Simulation summary

ordered Zr0.5Ti3.5CN (Imm2, no. 44) by OFR2 → atomic volume 13.1 Å3/atom
Ge1 Ta1 Ti1 (I4/mmm, no. 139) by HSE06 → calculated energy band gap 0.00 eV
Ga1 Si2 Y2 (Immm, no. 71) by HSE06 → density of states within about 0.2 eV of the Fermi energy 0.398 states/eV per atom, VRH shear modulus G 55.59 GPa, modulus of elasticity (Hill average) 137.4 GPa, Hill-averaged Poisson ratio 0.236, polycrystalline longitudinal elastic wave velocity v_l 5.694 km/s, aggregate shear-wave velocity V_S 3.348 km/s
LaYV2O8 (I-4m2), at 3 GPa by r2SCAN → lattice parameter a 7.236 Å, c-axis lattice parameter 6.384 Å, crystal density 4.548 g/cm^3, mean NN distance 1.814 Å, shortest La–neighbor distance in the first coordination shell 2.386 Å, longest La–neighbour distance in the first coordination sphere 2.531 Å
FeSi-type RuSi (P2_13, no. 198), uniaxial strain ∥ [001]: -1.5% by HISS → calculated energy band gap 0.91 eV [measured: unstrained RuSi (P213): band gap = 0.26 eV (electrical transport)]
SiZrCN (R3m) by OFR2 → density of states within about 0.2 eV of the Fermi energy 0.292 states/eV per atom, Fermi velocity averaged over the Fermi surface 5.817 10⁵ m/s
ordered Cd0.2Zn0.8S (R3m, no. 160) by r2SCAN+D3(BJ) → CBM effective mass 0.19 m_0
Li2 Mg1 Si1 Te4 (I-42m, no. 121) by HSE06 → crystal density 3.965 g/cm^3, mean NN distance 2.610 Å, lattice parameter a 6.194 Å, c-axis lattice parameter 12.59 Å, mean distance between the lithium site and the 4 closest atoms 2.726 Å
Al2 Nb3 V3 (I4mm, no. 107) by HSE03 → B_0 164 GPa
Ga2 O7 Si2 (C2/m, no. 12) by optB88-vdW → formation enthalpy -2.51 eV/atom
Bi1 P3 (R3, no. 146) by PBEsol → atomic volume 23.1 Å3/atom
ordered Cs0.5Rb0.5SrP (P4mm, no. 99) by PBEsol+D3 → formation enthalpy -0.89 eV/atom
ordered Ba0.5Ca0.5S (R-3m, no. 166), biaxial ε_∥ = +1.6%, (0001) plane by HSE06 → (0001) out-of-plane strain -1.228 %
C1 Ge1 Si1 (P-3m1, no. 164) by HSE06 → density of states within about 0.2 eV of the Fermi energy 0.037 states/eV per atom
Ga1 Hf4 Pd1 (I422, no. 97) by PBEsol → formation enthalpy -0.43 eV/atom
Cd1 S2 Se1 Zn2 (Imm2, no. 44) by vdW-DF3-opt2 → atomic volume 22.4 Å3/atom